First-principles data

compound & space group & case & method & remark & result & measured \\
\hline
BiSb$_3$Se$_2$TeS$_3$ & - & nanosheet & HSE06@PBE & doubtful & valence band maximum below the vacuum level 5.47 eV & - \\
WNbSe$_2$Te$_2$ & P3m1, no. 156 & neutral W$_\text{Nb}$, 24-atom cell, from the pure elements & DFT (LDA) & doubtful: it includes the strain energy of another functional's geometry & defect formation energy 0.96 eV & - \\
GaNbO$_4$ (gallium orthoniobate) & Cmmm, no. 65 & (010) surface, 6.7 Å film & DFT-PBEsol & - & valence band maximum below the vacuum level 7.28 eV & - \\
Sn$_2$Si$_3$Ge$_5$ & Imm2, no. 44 & - & PET-OMAD-S (machine-learned potential) & - & bulk modulus B$_0$ 63 GPa & - \\
ZrTiGe$_2$Si$_2$ & F222, no. 22 & (110) surface, 4.4 Å film & DFT-PBE & - & E$_{surf}$ 1.56 J/m² & - \\
monoclinic hafnium(IV) oxide & - & - & MACE-MPA-0 (machine-learned potential) & - & average volume per atom 11.8 Å3/atom & volume = 11.53 Å³/atom (diffraction) \\
NaLuO2 & I41/amd & (001) surface, 5.0 Å film & DFT-PBE & - & valence band maximum below the vacuum level 4.58 eV & - \\
C54 titanium disilicide & - & Ga$_\text{Si}$, 6.25% Ga & WC & - & average DOS within approximately ±0.4 eV of the Fermi level 0.392 states/eV per atom & - \\